[GLLB-SC] Ga5AlP3As3 (Pm), biaxial ε∥ = +1.2%, (010) plane: calculated minimum vertical band gap = 1.462 eV
[HSE06@PBE] CaAl2Si2-type BaCd2As2 (P-3m1): calculated minimum vertical band gap = 0.893 eV; vs experimental value: band gap = 0.73 eV (powder, photoluminescence)
[LDA] ZrSn2S6, isolated sheet: calculated minimum vertical band gap = 1.292 eV
[HSE06@PBE] thallium indium disulfide-II: calculated minimum vertical band gap = 1.647 eV; vs experimental value: TlInS2 (layered, C2/c): smallest direct gap = 2.58 eV (10 K, absorption and reflection spectroscopy)
[GW (G0W0@PBE)] NaYAsBr (R3m), 4 GPa: calculated minimum vertical band gap = 2.812 eV
[HSE06@PBE] InGa3N4 (Pm), -1% [010] uniaxial strain: calculated minimum vertical band gap = 1.913 eV; vs experimental value: InGa3N4 (alloy, P63mc): band gap = 2.55 eV (film, 105 nm, 295 K, optical transmission)
[GW (G0W0@PBE)] NaLiS2 (P3m1): calculated minimum vertical band gap = 2.737 eV
[r²SCAN0] YIn3Ga2N6 (P3m1), on the lattice of YSc3Ga2N6: calculated minimum vertical band gap = 3.407 eV
[PBE+rVV10L] Ta2O5 (Cmmm), +1% biaxial strain in the (100) plane: calculated minimum vertical band gap = 2.783 eV; vs experimental value: unstrained Ta2O5 (Amm2): band gap = 4.0 eV (powder, diffuse reflectance)
[GW (G0W0@PBEsol)] wurtzite gallium arsenide (P6_3mc): calculated minimum vertical band gap = 1.153 eV; vs experimental value: GaAs (zincblende, F-43m): band gap = 1.42 eV (300 K, spectroscopic ellipsometry)
[HSE06@PBE] cubic MgPb2TeO6: calculated minimum vertical band gap = 3.940 eV
[HSE06] In4GaAs5 (R3m): calculated minimum vertical band gap = 0.368 eV; vs experimental value: In0.8Ga0.2As (alloy, zinc blende, F-43m): band gap = 0.52 eV (film, 300 K, photoluminescence)